First-principles data

lead zirconium tantalum oxide (Pb2ZrTaO6) [R3m] by DFT-HSE06 (remark: doubtful: a missing or small moment may come from starting with too little spin, or none) -> calculated bandgap 0.00 eV
SrCuSi [P-6m2], on the lattice of SrGaSi by DFT-HSE06 -> calculated bandgap 0.00 eV
Mg2CdZnTe2Se2 [Pmm2] by DFT-r2SCAN -> calculated bandgap 1.79 eV
In4BAs5 [R3m], lattice fixed to that of In4BSb5 by rMS-RPBEl -> calculated bandgap 0.00 eV
In2Ge2S7 [C2/m] by vdW-DF-cx -> calculated bandgap 0.00 eV
Ta-Cu-Al compound TaCuAl4 [P4/mmm] by MGGAC -> calculated bandgap 0.00 eV
ε-InSe [P-6m2] by r2SCAN+D3(BJ) -> calculated bandgap 0.82 eV; vs expt.: band gap = 1.31 eV (4 K, near-band-edge photoluminescence peak)
magnesium oxide (MgO) [P4_2/mnm] by DFT-HSE06 -> calculated bandgap 5.12 eV; vs expt.: MgO (magnesia, Fm-3m): band gap = 7.8 eV
magnesium cadmium zinc selenide (MgCdZn3Se5) [R3m] by DFT-r2SCAN -> calculated bandgap 1.64 eV
rock-salt InN, (110) in-plane biaxial strain of -2.4%, no out-of-plane cell relaxation by rSCAN -> calculated bandgap 0.76 eV; vs expt.: unstrained InN (wurtzite, P63mc): band gap = 0.67 eV (300 K)
Ba-Sr-Cd compound Ba2SrCd2 [P-3m1] by vdW-DF3-opt2 -> calculated bandgap 0.00 eV
chalcopyrite CdGeP2 [I-42d] by DFT (LDA) -> calculated bandgap 0.82 eV; vs expt.: band gap = 1.8 eV
InAl5AsSb5 [P3m1], (11-20) plane strained biaxially by +3% by HISS -> calculated bandgap 1.12 eV
magnesium yttrium carbide (MgY3C) [Pm-3m] by HISS -> calculated bandgap 0.00 eV
Ti-V-Rh-Pt compound TiVRhPt [Pmmm] by DFT-PBEsol -> calculated bandgap 0.00 eV
BaTiAs2O8 [P-3m1] by DFT-HSE06 -> calculated bandgap 4.18 eV